Computed values

* orthorhombic B4La2Rh5 (Fmmm): r2SCAN unit cell dimension a 5.519 Å, cell length b 10.06 Å, unit-cell edge length c 11.30 Å, crystal density 8.847 g/cm^3, mean distance to the closest neighbouring atom 2.315 Å, average distance d_avg from La to the 21 nearest atoms 3.253 Å [expt.: a = 5.515, b = 9.964, c = 11.343 Å (diffraction, on the paper's own axes)]
* tetragonal InSb3Sn2 (I4/mmm): r2SCAN unit cell dimension a 4.342 Å, unit-cell edge length c 18.26 Å
* SeTeZr, Se-site Bi (BiSe) in a sheet, 1 in 12: r2SCAN unit cell dimension a 3.910 Å, out-of-plane distance between the outermost atoms 3.793 Å, average distance from the dopant site to its 3 nearest neighbors 2.944 Å, per-atom area change ΔA/A_0 -0.681 %
* Ti8PbO9 (R3m), close pair: r2SCAN unit cell dimension a 8.910 Å, unit-cell edge length c 17.09 Å, shortest Pb–Pb distance 3.073 Å
* CdHg2SeTe2 (I-4m2), Sb substituting for Te, 1 in 10: r2SCAN unit cell dimension a 4.567 Å, unit-cell edge length c 19.13 Å, average distance from the dopant site to its 4 nearest neighbors 2.732 Å, relative change in mean atomic volume -0.507 %
* monoclinic Cd2Hg2SeTe3 (Cm): r2SCAN unit cell dimension a 7.918 Å, cell length b 4.586 Å, unit-cell edge length c 14.96 Å, crystal density 6.652 g/cm^3, mean distance to the closest neighbouring atom 2.775 Å, average distance d_avg from Te to the 4 nearest atoms 2.829 Å
* monoclinic Ga4Pd8Y (C2/m), Ga-site Sn (SnGa), 1 in 8: r2SCAN unit cell dimension a 10.30 Å, cell length b 8.823 Å, unit-cell edge length c 5.368 Å, average distance from the dopant site to its 10 nearest neighbors 2.712 Å, relative change in mean atomic volume 2.044 %
* inverse Heusler CoGeMn2 (F-43m), Mn-site Mg (MgMn) (next to 4 Ge and 4 Mn), 6.25% Mg: PBEsol (remark: doubtful) unit cell dimension a 5.684 Å, average distance from the dopant site to its 8 nearest neighbors 2.539 Å, relative change in mean atomic volume 1.964 %
* NiAg2Cu5 (R3m): PBEsol unit cell dimension a 2.638 Å, unit-cell edge length c 50.49 Å
* tetragonal In2SnTe (I-42d), Sn-site Bi (BiSn), 1 in 8: PBEsol unit cell dimension a 6.667 Å, unit-cell edge length c 13.11 Å, average distance from the dopant site to its 4 nearest neighbors 2.917 Å, relative change in mean atomic volume 0.942 %
* cubic AlMn (Pm-3m): r2SCAN unit cell dimension a 3.027 Å, crystal density 4.906 g/cm^3, mean distance to the closest neighbouring atom 2.621 Å, smallest interatomic separation 2.621 Å [expt.: a = 2.98 Å (CsCl type); AlMn (τ (L1_0), P4/mmm): density = 5.2 g/cm³]
* orthorhombic AgInO4Pt (Imma): r2SCAN unit cell dimension a 6.289 Å, cell length b 6.557 Å, unit-cell edge length c 9.161 Å